Within DFT-PBEsol, the (100) face of SrCu₂O₃ (strontium copper oxide) in Pmmn (film 7.9 angstroms in thickness) is found to have an ionization potential (IP) of 4.33 eV. Measurements on bulk GaN (F-43m) find a band gap of 3.28 eV. The (110) face of zincblende GaN in F-43m (film 4.8 angstroms in thickness) was studied in PBEsol+D3, where its computed minimum direct band gap equals 1.835 eV. A 2D slab of MoWS₂Se₂ in Pm (1 monolayer) was studied in r2SCAN+D3(BJ), where its cleavage energy E_cl equals 0.44 J/m2. Within DFT-PBE, InGa4As5 in R3m (remark: without LO-TO splitting) is found to have a top zone-centre optical mode of 259 cm⁻¹. The (001) surface of NbW in P21/m (21.2 Å film) was studied in DFT-PBEsol, where its computed band gap E_g equals 0.00 eV. Experimentally, WN (phase not stated) has a work function of 5 eV (capacitor top electrode material). The (10-10) face of WN (tungsten nitride) in P6₃mc (film 7.5 angstroms in thickness) was studied in DFT-PBEsol, where its electron work function equals 4.44 eV. The (11-20) surface of CuPt-ordered In2SbAs in R3m (4.5 Å film) was studied in DFT-PBE, where its CBM depth below vacuum equals 3.71 eV. Within PET-MAD-S 1.6 (machine-learned potential), a neutral Ge vacancy in Ti₄Si₃Ge in Fmmm (32-atom supercell, referenced to the pure elements) is found to have an E_f of 1.51 eV. Within AM05, the (11-20) face of intermetallic PtAgCu₃ in R3m (film 4.1 angstroms in thickness) is found to have an electron work function of 4.35 eV. As measured, Rb3Sb (cubic) has a band gap of 1.0 eV (p-type photocathode). Within HSE06@PBE, hexagonal Rb₃Sb in P6₃/mmc is found to have a computed band gap E_g of 0.67 eV. The (110) face of cubic BAs (film 15.2 angstroms in thickness) was studied in DFT-r2SCAN, where its avg. NN distance r_NN equals 2.049 Å, its z_max − z_min of the slab's atomic positions equals 13.87 Å and its minimum nearest-neighbour distance equals 1.999 Å. The (11-20) face of intermetallic CaMg₂Bi₂ in P-3m1 (film 9.6 angstroms in thickness) was studied in DFT-PBE, where its avg. NN distance r_NN equals 2.982 Å, its z_max − z_min of the slab's atomic positions equals 7.637 Å and its minimum nearest-neighbour distance equals 2.909 Å.